rhombohedral LaFeO3 (R-3c) (at 6 GPa) was studied in HSE (remark: doubtful: the step to a band edge, which was taken from another method's bands, may not hold here), where its theoretical band-gap energy equals 3.4 eV.
Within r2SCAN+D3(BJ), ordered As2Se0.5S0.5 (Pc, No. 7) is found to have an atomic volume of 22 A^3/atom.
Within GGA-PBEsol, AlInO3 (R3, No. 146) is found to have a theoretical band-gap energy of 2.3 eV.
Pb3Hg2S5 (C2/m) was studied in vdW-DF-cx, where its hole eff. mass (directional harmonic avg.) equals 0.414 m₀.
Within GGA-PBE, CuSe (Fm-3m) is found to have an atomic volume of 17 A^3/atom. In the lab, CuSe (P63/mmc) shows a volume of 19.31 Å³/atom (diffraction).
In2Ge2O7 (Fd-3m) (-1.2% uniaxial strain along [111]) was studied in GGA-PBE, where its lattice parameter a equals 9.855 Å, its calculated density equals 6.759 g cm⁻³, its mean nearest-neighbour distance equals 1.966 Å, its smallest first-neighbour distance of germanium equals 1.893 Å and its d_max from Ge to its first coordination shell equals 1.921 Å.
Within MACE-MPA-0 (machine-learned potential), Pb3SnTi2O9 (Cmmm) is found to have a ΔHf of -2.1 eV/atom.
Cr3MoO8 (P2/m, No. 10) ([001] axis strained uniaxially by -2.4%) was studied in LAK, where its net magnetization equals 0.6 μB per atom.
ZrMgCSe (P3m1, No. 156) was studied in PET-OMAD-S+D3(BJ) (machine-learned potential), where its Voigt–Reuss–Hill shear modulus equals 13.81 GPa, its isotropic Young's modulus in the Voigt–Reuss–Hill (VRH) scheme equals 37.93 GPa, its elastic tensor component C11 equals 65.00 GPa, its elastic tensor component C12 equals 31.64 GPa, its elastic tensor component C13 equals 43.23 GPa and its elastic tensor component C33 equals 98.35 GPa.
ordered Hf0.5Zr0.5O2 (R-3m, No. 166) was studied in GGA-PBEsol, where its ΔHf equals -3.6 eV/atom.
Within PET-MAD-S 1.6+D3(BJ) (machine-learned potential), Pb2Cs2Cl3Br3 (Pmm2, No. 25) (remark: without LO-TO splitting) is found to have a highest phonon wavenumber at q = 0 (without LO–TO splitting) of 233 cm^-1.
Within r²SCAN, TeMoO6 (P4/mmm, No. 123) (at p = 4.5 GPa) is found to have a calculated density of 5.043 g cm⁻³, a mean nearest-neighbour distance of 1.872 Å and a Te-site bond length averaged over the 6 nearest neighbours of 1.872 Å.
Within PET-OMAD-S (machine-learned potential), Tl3CuNa4 (P-4m2, No. 115) is found to have an atomic volume of 23 A^3/atom.
Within PET-OMat-S (machine-learned potential), In2BSbAs2 (Imm2, No. 44) is found to have a Voigt–Reuss–Hill shear modulus of 32.58 GPa, an isotropic Young's modulus in the Voigt–Reuss–Hill (VRH) scheme of 82.06 GPa, a Poisson's ratio (Hill) of 0.260, an empirically estimated Vickers hardness of 4.919 GPa, a polycrystalline longitudinal sound velocity of 4.233 km s⁻¹ and an aggregate shear-wave velocity VS of 2.412 km s⁻¹.
Al8Co2MgCa (Cmmm, No. 65) was studied in GGA-PBE, where its atomic volume equals 18 A^3/atom.
Within GGA-PBEsol, Hf4ZrN5 (I4/m) (+1.6% biaxial strain in the (001) plane) is found to have a near-Fermi-level density of states (DOS, window half-width ≈ 0.2 eV) of 0.315 states/eV per atom, an E_strained − E_unstrained of 11.93 meV atom⁻¹ and an avg. in-plane stress (+ = tension) of 10.20 GPa.